Na<sub>2</sub>Li<sub>5</sub>Ca<sub>4</sub>Bi<sub>5</sub> in No. 82 was studied in r²SCAN, where its mass per unit volume equals 4.48 g/cm³, its energy relative to the most stable decomposition products equals 100 meV atom⁻¹ and its E<sub>coh</sub> per atom equals 2.63 eV atom⁻¹.
Within r2SCAN+rVV10, K<sub>2</sub>NaSb in No. 129 is found to have a formation enthalpy of -0.57 eV atom⁻¹.
PbZnIn<sub>2</sub>Se<sub>4</sub> in No. 36 was studied in r2SCAN+rVV10, where its formation enthalpy equals -0.59 eV atom⁻¹.
Within r²SCAN, CsIr<sub>2</sub>SiAs in No. 107 is found to have a total magnetic moment per atom of 0.00 μB per atom.
BiSnBr<sub>2</sub> in No. 164 was studied in r2SCAN+rVV10, where its atomic volume equals 35.0 Å³/atom.
Bi<sub>2</sub>OS<sub>2</sub> in No. 129 was studied in r2SCAN+rVV10, where its mass per unit volume equals 7.63 g/cm³, its energy relative to the most stable decomposition products equals -5 meV atom⁻¹ and its E<sub>coh</sub> per atom equals 3.61 eV atom⁻¹.
BaMg2In2N4 in P-3m1 was studied in r²SCAN, where its modulus of elasticity in shear equals 65.3 GPa and its E equals 164 GPa.
AgScZr<sub>2</sub>O<sub>6</sub> in No. 10 was studied in r²SCAN, where its atomic volume equals 18.1 Å³/atom.
Within r²SCAN, Sc<sub>3</sub>MgFe<sub>2</sub>Si<sub>4</sub> in No. 8 is found to have a total magnetic moment per atom of 0.02 μB per atom.
ZrCu in No. 8 was studied in r²SCAN, where its maximum on-site magnetic moment equals 0.05 μ_B, its saturation magnetic polarisation J<sub>s</sub> equals 0.03 T, its absolute DOS spin polarization at E<sub>F</sub> equals 11 % and its FM stabilisation energy against the most favourable competing order equals 0.0 meV per magnetic atom.
Within HSE06, Cu<sub>2</sub>AlBS<sub>4</sub> in No. 121 is found to have a computed E<sub>g</sub> of 2.65 eV.
Within PBEsol with the coupling to phonons, YThFe4Ge4 in P4/mmm is found to have an electronic heat capacity coefficient γ<sub>el</sub> of 22.65 mJ/(mol K²).
Within PBE, calcium gadolinium aluminate in No. 36 is found to have an atomic volume of 11.7 Å³/atom.
Y2ScH3Te3 in P63/mmc was studied in r2SCAN+rVV10, where its atomic volume equals 18.6 Å³/atom.
Within PBE, Ba2CoO6W in Fm-3m is found to have a computed minimum direct band gap of 0.47 eV.
Within HSE06, Ag<sub>3</sub>F<sub>2</sub> in No. 12 is found to have an atomic volume of 17.0 Å³/atom.
Within r2SCANh, Hf7Sn3O20 in P2/c is found to have an atomic volume of 12.1 Å³/atom.
KAcF4 in I41/amd was studied in r²SCAN, where its formation enthalpy equals -4.03 eV atom⁻¹.
Mg2Ir2BeB in P3212 was studied in r²SCAN, where its formation enthalpy equals -0.46 eV atom⁻¹.
Zr<sub>3</sub>Si<sub>2</sub>OS<sub>3</sub> in No. 129 was studied in PBE, where its B<sub>0</sub> equals 136 GPa.
EuGePtZn2 in I4mm was studied in r²SCAN, where its B<sub>0</sub> equals 88 GPa.
Experiment gives PbBr2 (Pnma) a volume of 30.34 Å³/atom (diffraction). Within r2SCAN+rVV10, cotunnite-type PbBr2 in Pnma is found to have an atomic volume of 30.2 Å³/atom.
In the lab, MgSeO3 (phase not stated) shows a formation enthalpy of -900.34 kJ/mol (298.15 K, solution calorimetry). Within PBE, magnesium selenite in No. 198 is found to have a formation enthalpy of -1.55 eV atom⁻¹.
Experiment gives SiO2 (P42/mnm) an optical gap of 8.75 eV (single crystal, 290 K, optical absorption threshold). silicon dioxide in No. 36 was studied in r²SCAN, where its computed minimum direct band gap equals 6.55 eV.
caesium phosphate in No. 11 was studied in PBE, where its mass per unit volume equals 4.48 g/cm³, its energy relative to the most stable decomposition products equals 6 meV atom⁻¹ and its E<sub>coh</sub> per atom equals 4.39 eV atom⁻¹.
Li<sub>2</sub>IrCuZn<sub>2</sub> in No. 164 was studied in r²SCAN, where its atomic volume equals 13.1 Å³/atom.
PbCoF<sub>8</sub> in No. 65 was studied in r2SCAN+U, where its mass per unit volume equals 5.23 g/cm³.
Within the learned potential PET-MAD, at its own relaxed structure and not DFT's, Hf<sub>5</sub>Pt<sub>3</sub>Be in No. 193 is found to have a volume after relaxation with a machine learning potential of 17.95 Å³/atom, a formation energy ΔE<sub>f</sub> with structures relaxed and evaluated by a machine-learned interatomic potential of -0.731 eV atom⁻¹ and a MLIP energy above competing phases (MLIP-relaxed structures) of 137 meV atom⁻¹.
CsRb<sub>2</sub>LuTa<sub>2</sub>O<sub>8</sub> in No. 164 was studied in HSE06, where its computed E<sub>g</sub> equals 5.95 eV.
Tl<sub>2</sub>YBiSe<sub>4</sub> in No. 15 was studied in r2SCAN+rVV10, where its total magnetic moment per atom equals 0.00 μB per atom.
Experiment gives MnSiN2 (Pna21) a Néel temperature of 490 K. Within r2SCAN fit to orders, Monte Carlo, manganese silicon nitride in No. 92 (transition: Néel) is found to have a Néel temperature T<sub>N</sub> from a fit to the energies of magnetic orderings of 397 K.
ZrCu<sub>5</sub> in No. 216 was studied in r²SCAN, where its B<sub>0</sub> equals 156 GPa.